CaMgNiGa2 (space group P4/mmm), at 1.5 GPa
functional: OFR2
density of states N(E) averaged over approximately EF ± 0.2 eV: 0.471 states/eV per atom

CdGeCl6 (space group R-3)
functional: HSE06 hybrid DFT
calculated lowest direct bandgap: 3.027 eV
modulus of rigidity (Hill average): 14.38 GPa
E_VRH: 36.54 GPa
single-crystal elastic constant C11: 39.76 GPa
single-crystal elastic constant C12: 12.42 GPa
single-crystal elastic constant C13: 20.34 GPa

ordered Ga1.5Al1.5P2N (space group P3m1)
functional: DFT-LDA
calculated E_gap: 0.0 eV

wolframite-type scandium orthotantalate, uniaxial [010] strain of -2.4%
functional: G0W0+BSE
lowest direct exciton binding energy: 0.651 eV
BSE refractive index at 589 nm: 2.205

MgZn5Te6 (space group P3m1)
functional: WC
remark: doubtful: it includes the strain energy of another functional's geometry
formation enthalpy: -0.4 eV atom⁻¹

In7Te10 (space group R32), biaxially strained by -0.75% in the (0001) plane
functional: HSE06 hybrid DFT
calculated lowest direct bandgap: 1.788 eV

Hg8S3Se4Te (space group P4/mmm)
functional: TM
reflectance R at λ = 589 nm: 42.70 %
index of refraction n for 589 nm light: 3.834
Im(ñ) at 589 nm: 1.843
index of refraction n for 193 nm light: 1.226
Im(ñ) at 193 nm: 1.403

Au3Sb2 (space group Ibam)
functional: r2SCAN meta-GGA
V/N: 23 Å³/atom

Al6W2Ti (space group C222), at a pressure of 6 GPa
functional: r2SCAN+rVV10
calculated E_gap: 0.0 eV

Ac2SeTeH2 (space group P-3m1)
functional: TASK
remark: doubtful
orientationally averaged effective hole mass (harmonic average): 1.188 m_0

Ga6Co5Os (space group Immm)
functional: r2SCAN meta-GGA
V/N: 12 Å³/atom

SO2 (space group Aea2)
functional: r2SCAN meta-GGA
orientationally averaged effective hole mass (harmonic average): 1.810 m_0

NiCo3Ta2Si6 (space group R3m), at a pressure of 12 GPa
functional: r2SCAN meta-GGA
V/N: 13 Å³/atom

FeCr3S4 (space group I-42m)
functional: MACE-MPA-0 (machine-learned potential)
single-crystal elastic constant C44: 11.50 GPa
VRH Poisson's ratio: 0.424
polycrystalline longitudinal elastic wave velocity vl: 4.158 km/s
speed of sound (shear waves, polycrystal): 1.512 km/s
elastic Debye temperature θD: 193.3 K

ScCuAlSn (space group Pmmm)
functional: SevenNet-l3i5 (machine-learned potential)
modulus of rigidity (Hill average): 32.72 GPa
E_VRH: 86.71 GPa
VRH Poisson's ratio: 0.325
polycrystalline longitudinal elastic wave velocity vl: 4.675 km/s
speed of sound (shear waves, polycrystal): 2.381 km/s
elastic Debye temperature θD: 301.6 K

NiSeTe (space group P213)
functional: HSE06 hybrid DFT
calculated E_gap: 0.0 eV

Al4Co4TaTi3 (space group Pmm2)
functional: PET-OMat-S (machine-learned potential)
V/N: 14 Å³/atom

Mg4Ag2Au4InGa (space group P2/m)
functional: DFT-LDA
density of states N(E) averaged over approximately EF ± 0.4 eV: 0.252 states/eV per atom

Zn4S2SeTe (space group P3m1), +1% uniaxial strain along [0001]
functional: Stillinger-Weber (force field)
E_strained − E_unstrained: 0.709 meV atom⁻¹
σ (uniaxial, tension positive): 0.987 GPa

Ni2Co4Fe (space group R3m), biaxially strained by -1.5% in the (0001) plane
functional: MEAM (force field)
E_strained − E_unstrained: 6.319 meV atom⁻¹
half-trace of the in-plane stress tensor (compression negative): -6.284 GPa

La2S2Te (space group I4/mmm)
functional: DFT (PBEsol)
mass density: 5.383 g/cc
mean distance to the closest neighbouring atom: 2.951 angstrom
unit cell dimension a: 4.533 angstrom
unit-cell edge length c: 14.10 angstrom
average distance from the La site to its 4 nearest neighbors: 2.749 angstrom

Hf2Ti2N (space group Cmmm)
functional: optB86b-vdW
remark: doubtful: it includes the strain energy of another functional's geometry
formation enthalpy: -0.8 eV atom⁻¹

ordered Hf0.5Zr0.5TiPd (space group P4mm)
functional: r2SCAN meta-GGA
mass density: 8.972 g/cc
mean distance to the closest neighbouring atom: 2.805 angstrom

ordered Y2Hf1.5Zr1.5O9 (space group Cm), at a pressure of 5 GPa
functional: BEEF-vdW
V/N: 14 Å³/atom

ordered YTe0.5S0.5 (space group P63/mmc)
functional: SCAN
density of states N(E) averaged over approximately EF ± 0.2 eV: 0.269 states/eV per atom

ordered Ta0.6Nb0.4C (space group Immm)
functional: DFT (PBEsol)
lowest optical-branch frequency at the BZ center (negative for an imaginary mode): 110.4 cm-1

B2 AlIr (space group Pm-3m)
functional: PET-OMat-S (machine-learned potential)
formation enthalpy: -1.0 eV atom⁻¹
measured: formation enthalpy -185.5 kJ/mol (powder, direct synthesis calorimetry)

Ba2Si3O8 (space group C2/m)
functional: HSE06 hybrid DFT
formation enthalpy: -2.9 eV atom⁻¹
measured: Ba2Si3O8 (P21/c): formation enthalpy -3.3439 eV/atom (298 K)

AlCu2W (space group P4/mmm)
functional: HSE06 hybrid DFT
B0: 183 GPa

Ca2SrNP (space group P4/mmm)
functional: DFT (PBEsol)
calculated lowest direct bandgap: 0.298 eV

RuHf3 (space group Pm-3n)
functional: DFT (PBEsol)
formation enthalpy: -0.1 eV atom⁻¹

PtNi (space group Pmma), at a pressure of 9 GPa
functional: DFT (PBEsol)
density of states N(E) averaged over approximately EF ± 0.2 eV: 1.612 states/eV per atom
Fermi velocity averaged over the Fermi surface: 2.391 10⁵ m/s
spin polarisation in the vicinity of the Fermi level: -44.13 %
maximum local spin moment: 0.630 Bohr magnetons
measured: Ni0.5Pt0.5 (alloy, Fm-3m) at ambient pressure: ordered moment 0.28 μB (for Ni, magnetic diffuse neutron scattering)